Calculated properties

HSE06+D3 run on Sr₂TeI₂ (P3̄m1, No. 164), (0001) in-plane biaxial strain of -1% (remark: without LO-TO splitting) finished: top optical phonon = 155 cm⁻¹
GGA-PBEsol run on rock salt BaO, under +3% shear between [001] and [110] (remark: without LO-TO splitting) finished: top optical phonon = 79 cm⁻¹ [measured: unstrained BaO (Fm-3m): highest zone-centre phonon = 146 cm⁻¹ (infrared TO mode)]
r²SCAN run on CoCuAu8 (Cmmm) (remark: not the ground state; without LO-TO splitting) finished: top optical phonon = 201 cm⁻¹
PET-OMat-S+D3(BJ) (machine-learned potential) run on Zn₃S₂Te (P3m1, No. 156) (remark: without LO-TO splitting) finished: top optical phonon = 329 cm⁻¹
rVV10 run on HfTiSe₂Te₂ (P3m1, No. 156), (0001) in-plane biaxial strain of +2% (remark: without LO-TO splitting) finished: top optical phonon = 249 cm⁻¹
r²SCAN run on HfZrO₄ (P2/c, No. 13) (remark: without LO-TO splitting) finished: top optical phonon = 805 cm⁻¹
r²SCAN run on Li₂PbSSe₂ (Cmc2₁, No. 36) (remark: without LO-TO splitting) finished: top optical phonon = 341 cm⁻¹
SevenNet-l3i5 (machine-learned potential) run on ScNbS₄ (P2/c, No. 13) (remark: without LO-TO splitting) finished: top optical phonon = 377 cm⁻¹
HSE run on Sr2CuO3 (Immm), -2% uniaxial strain along [001] (remark: without LO-TO splitting) finished: top optical phonon = 521 cm⁻¹
GGA-PBEsol run on Rb2K3AgO2Te (Pmm2), +3% biaxial strain in the (100) plane (remark: without LO-TO splitting) finished: top optical phonon = 510 cm⁻¹
GGA-PBEsol run on InGa₄As₂Sb₃ (Imm2, No. 44) (remark: without LO-TO splitting) finished: top optical phonon = 246 cm⁻¹
GGA-PBEsol run on Nb3B4 (Immm), -1.6% biaxial strain in the (100) plane (remark: without LO-TO splitting) finished: top optical phonon = 811 cm⁻¹